Simulation summary

We ran PBEsol+SOC on CrFe2Pd2 [I4/mmm] (at 3 GPa) (remark: doubtful: the result may owe much to the strain of another method's geometry) and found that its net spin moment is 0.7 Bohr magnetons per atom.

We ran r2SCAN on MnFe$_{3}$Ni$_{2}$Ge$_{2}$ [Fmmm, #69] and found that its net spin moment is 1.4 Bohr magnetons per atom.

We ran HSE06 on Fe7Pt [Im-3m] (on the lattice of Fe7Ni) and found that its net spin moment is 2.6 Bohr magnetons per atom.

When YZn$_{3}$Co$_{2}$ [Cmmm, #65] is calculated with HSE06, the net spin moment is 0.5 Bohr magnetons per atom.

We ran PBEsol on LiLu$_{2}$RuO$_{6}$ [P2$_{1}$/c, #14] and found that its net spin moment is 0.3 Bohr magnetons per atom.

When InMnSn [P4/nmm] is calculated with LDA, the net spin moment is 1.0 Bohr magnetons per atom.

We ran SCAN on RbRuF$_{6}$ [R$\bar{3}$m, #166] and found that its net spin moment is 0.4 Bohr magnetons per atom.

When Fe$_{5}$Ge [C2/m, #12] is calculated with r2SCAN, the net spin moment is 2.2 Bohr magnetons per atom.

When VPb$_{2}$Cl$_{6}$ [C2/m, #12] is calculated with LDA+U, the net spin moment is 0.3 Bohr magnetons per atom.

When GdNi$_{2}$B$_{2}$C [I4/mmm, #139] is calculated with r2SCAN, the net spin moment is 1.2 Bohr magnetons per atom. In experiments on it, the saturation moment per atom is 1.2 μB (single crystal, in a saturating field, 1.5 K, extraction magnetometry).

We ran PBEsol on Y3Co2Ga [P4/mmm] (-2.25% biaxial strain in the (001) plane) and found that its net spin moment is 0.2 Bohr magnetons per atom.

When ZnNi$_{2}$Sb [Fm$\bar{3}$m, #225] (lattice parameters set to MgNi$_{2}$Sb values) is calculated with LDA (VWN), the net spin moment is 0.0 Bohr magnetons per atom.